First-principles data

Experiment gives C (diamond, Fd-3m) at ambient pressure a band gap of 5.5 eV (298 K). According to PBE, diamond (C) (under an applied pressure of 9 GPa) has a calculated energy band gap of 4.18 eV.
As measured, NiSi (Pnma) has a bulk modulus of 165 GPa (powder, 300 K, synchrotron X-ray diffraction in a diamond anvil cell). At the PBEsol level, MnP-type NiSi (Pnma) shows a bulk modulus B0 of 184 GPa.
In the lab, unstrained NaF (Fm-3m) shows a band gap of 11.0 eV. At the GW (G0W0 from PBEsol) level, rock salt NaF (under uniaxial strain of -1% in the [110] direction) shows a calculated energy band gap of 10.66 eV.
Experimentally, Mo (Im-3m) has a product of resistivity and mean free path of 7.7 10⁻¹⁶ Ω m² (film, 295 K, by Fuchs' model, Fuchs-Sondheimer fit of resistivity against thickness). Experimentally, unstrained Mo (Im-3m) has a plasma energy of 7.2 eV (295 K, Drude fit) and a plasma energy of 5.78 eV (from infrared Drude fit, optical). At the PBEsol level, Mo ((001) plane strained biaxially by -0.8%) shows a density of states within about 0.2 eV of the Fermi energy of 0.620 states/eV per atom, a mean Fermi speed of 8.063 10⁵ m/s, a ħω_p (directional average) of 8.940 eV, a ħω_p,ab of 8.943 eV, a free-carrier plasma energy in the c direction of 8.933 eV and a ρ0λ averaged over transport directions of 5.786 10⁻¹⁶ Ω m².
Experiment gives CdSe (P63mc) an electron mass of 0.13 m_e (at Γ). According to PBE+D3(BJ), wurtzite CdSe (P6₃mc) has an average electron effective mass of 0.07 m0.
Measurements on NaBr (Fm-3m) find a band gap of 7.1 eV. According to HSE06@PBE, rock salt NaBr has a calculated lowest direct band-gap energy E_dir of 5.312 eV.
As measured, GaP (F-43m) has a band gap of 2.26 eV (300 K). According to SCAN, zinc-blende GaP (F-43m) has a calculated energy band gap of 1.84 eV.
Experiment gives unstrained CdTe (F-43m) a band gap of 1.44 eV (298 K). According to GW (G0W0 from PBEsol), CdTe (-1.5% (110) biaxial strain, out-of-plane dimension fixed) has a calculated energy band gap of 1.40 eV.
At the PBEsol level, antiperovskite InNi₃N (remark: doubtful) shows an electrical resistivity at 300 K of 32.1 μΩ cm.
Experimentally, AlAs (F-43m) at ambient pressure has a smallest direct gap of 2.9 eV (300 K). According to GW (G0W0 from PBE), AlAs (under an applied pressure of 2 GPa) has a calculated lowest direct band-gap energy E_dir of 3.220 eV.
When BaF2 (Fm-3m) is measured, the shear modulus is 25 GPa (cubic, 293 K, polycrystal average from single-crystal data), the Young's modulus is 65.4 GPa (298 K, Hill average of single-crystal elastic constants), the C11 is 89.5 GPa (cubic, single crystal, 298 K, adiabatic), the C12 is 41.57 GPa (single crystal, 298 K), the C44 is 25.3 GPa (frankdicksonite, single crystal, 298 K) and the Poisson's ratio is 0.309 (298 K, adiabatic, Hill average of single-crystal elastic constants, ultrasonic). According to PET-OMAD-S (machine-learned potential), cubic BaF2 (Fm-3m) has a G_VRH of 22.16 GPa, a Hill Young's modulus EH of 59.55 GPa, a stiffness matrix element C11 of 91.56 GPa, a stiffness matrix element C12 of 49.37 GPa, a stiffness matrix element C44 of 22.90 GPa and a Voigt-Reuss-Hill Poisson ratio ν_VRH of 0.344.
According to PET-MAD-S 1.6 (machine-learned potential), galena (PbS) (Fm3̄m) ((001) plane strained biaxially by +1.2%) has a ΔE vs. the undeformed cell of 3.420 meV atom⁻¹ and a mean in-plane normal stress in the tension-positive convention of 1.629 GPa.
At the optB88-vdW level, ZnSe (Fm-3m) (remark: doubtful) shows a density of states within about 0.2 eV of the Fermi energy of 0.241 states/eV per atom.
At the PBEsol level, GeSiC₂ (P4̄m2) (remark: without LO-TO splitting) shows a highest phonon wavenumber at q = 0 (without LO–TO splitting) of 778 cm-1.
At the LDA level, Zn₂MgSe₃ (I4̄m2) shows an average electron effective mass of 0.12 m0.
When Ta (Im-3m) is measured, the plasma energy is 7.2 eV (295 K, Drude fit). According to r²SCAN, bcc Ta has a density of states within about 0.2 eV of the Fermi energy of 1.252 states/eV per atom, a mean Fermi speed of 6.193 10⁵ m/s, a ħω_p (directional average) of 8.869 eV and a ρ0λ averaged over transport directions of 4.319 10⁻¹⁶ Ω m².